Simulation summary

DFT-LDA predicts that Ru$_{2}$IrNi [#156] has a ΔE$_{f}$ of 0.03 eV per atom.
GFN1-xTB (tight binding) gives wurtzite BP (at a pressure of 8 GPa) an average volume per atom of 11.5 Å3/atom. Experiment gives BP (F-43m) at ambient pressure a volume of 11.77 Å³/atom (diffraction).
PBE+D3 predicts that In$_{2}$BP$_{3}$ [#119] has an average volume per atom of 20.5 Å3/atom.
HSE06 hybrid DFT gives zinc-blende InP [F-43m] a calculated min. direct gap of 1.286 eV. Experimentally, it has a band gap of 1.34 eV (298 K).
r2SCAN meta-GGA gives W [Im-3m] (-3% biaxial strain in the (001) plane) a ρ$_{ab}$ (phonon-limited, 300 K) of 4.778 uOhm cm, a c-axis ρ$_{e}$-ph at room temperature of 5.224 uOhm cm, an electron-phonon coupling constant λ of 0.298 and a mean free path l$_{e}$ of conduction electrons at room temperature of 17.94 nm. In experiments on unstrained W (Im-3m), the resistivity is 5.5 μΩ cm (293 K), the resistivity is 5.6 μΩ cm (bulk) and the electron–phonon coupling constant is 0.28 (bulk value).
DFT (PBE) predicts that zircon-type HfSiO$_{4}$ has a ΔE$_{f}$ of -3.19 eV per atom. In the lab, it shows a formation enthalpy of -2050.6 kJ/mol (hafnon (zircon structure), 298 K, drop solution calorimetry).
HSE06 hybrid DFT gives AlN a calculated energy gap of 5.49 eV. Experiment gives AlN (P63mc) a band gap of 6.2 eV (2H, 300 K).
PET-OMAD-S (machine-learned potential) predicts that rock salt LiCl has an aggregate compressional wave velocity V$_{P}$ of 5.483 km/s, a S-wave velocity of the polycrystalline material of 3.283 km/s and a Debye temperature Θ$_{D}$ from the average sound velocity of 427.1 K. Measurements on LiCl (Fm-3m) find a longitudinal speed of sound of 5.26 km/s (298 K), a transverse speed of sound of 3.052 km/s (rock salt, 295 K, Hill average of single-crystal constants, ultrasonic pulse) and a Debye temperature of 422 K (calorimetric, limit T to 0 K).
r2SCAN meta-GGA gives IrSe$_{2}$ [#136] a D(E) averaged from about 0.2 eV below to about 0.2 eV above E$_{F}$ of 1.131 states/eV per atom.
DFT (PBEsol) predicts that Zn$_{2}$SSe [#115] has a modulus of rigidity (Hill average) of 31.32 GPa, a Young's modulus (Voigt–Reuss–Hill average) of 82.10 GPa, a C$_{11}$ of 122.9 GPa, a C$_{12}$ of 34.91 GPa and a C$_{13}$ of 59.44 GPa.
WC gives RhIn$_{3}$ [#221] (remark: doubtful) a D(E) averaged from about 0.2 eV below to about 0.2 eV above E$_{F}$ of 0.665 states/eV per atom.
HSE06@PBE gives CaC2-type SrC$_{2}$ a calculated min. direct gap of 3.756 eV.
PET-MAD-S 1.6 (machine-learned potential) gives antifluorite Mg$_{2}$Si an average volume per atom of 21.1 Å3/atom. In experiments on it, the volume is 21.22 Å³/atom (diffraction).
r2SCAN meta-GGA gives hcp Ag [P63/mmc] an ab-plane ρ × λ of 8.235 10⁻¹⁶ Ω m² and a c-axis resistivity–mean free path product of 8.839 10⁻¹⁶ Ω m².
r2SCAN meta-GGA predicts that WNb [#221] has a resistivity ρ at 300 K of 4.7 uOhm cm.
DFT (PBEsol) predicts that SnGeSSe [#160] ((0001)-plane biaxial strain: -1.5%) has a Debye temperature Θ$_{D}$ from the average sound velocity of 280.8 K.
DFT (PBEsol) predicts that HfSiC$_{2}$ [#160] (uniaxial [0001] strain of -1%) (remark: doubtful) has a conduction-band effective mass of 0.46 mₑ.
DFT (PBEsol) gives D022 TaAl3 [I4/mmm] a ΔE$_{f}$ of -0.32 eV per atom. In the lab, it shows a formation enthalpy of -26.1 kcal/mol (298 K).
r2SCAN meta-GGA predicts that A15 V$_{3}$Co (lattice parameters set to V$_{3}$Ir values) has a net spin moment of 0.04 μB per atom.
PW91 gives KYS$_{2}$ [#166] ((0001)-plane biaxial strain: -0.75%) a calculated energy gap of 2.29 eV. Experimentally, KYS2 (R-3m) has a band gap of 4.01 eV (doped, band edge in photoluminescence excitation).
GLLB-SC predicts that cubic K3Bi [Fm-3m] (at 1 GPa) (remark: doubtful) has a harmonic average of the effective mass of holes over crystal directions of 0.639 mₑ.
GW (G0W0@PBE) predicts that antifluorite Li2S [Fm-3m] has a calculated energy gap of 4.97 eV.
r2SCAN meta-GGA gives AlB2-type ZrB$_{2}$ ((11$\bar{2}$0) plane strained biaxially by -2.4%, remaining dimensions unchanged) (remark: without LO-TO splitting) an ω$_{max}$(Γ) of 850 cm^-1.
SCAN predicts that Mo has a D(E) averaged from about 0.2 eV below to about 0.2 eV above E$_{F}$ of 0.551 states/eV per atom and a mean Fermi velocity ⟨v$_{F}$⟩ of 8.431 10⁵ m/s.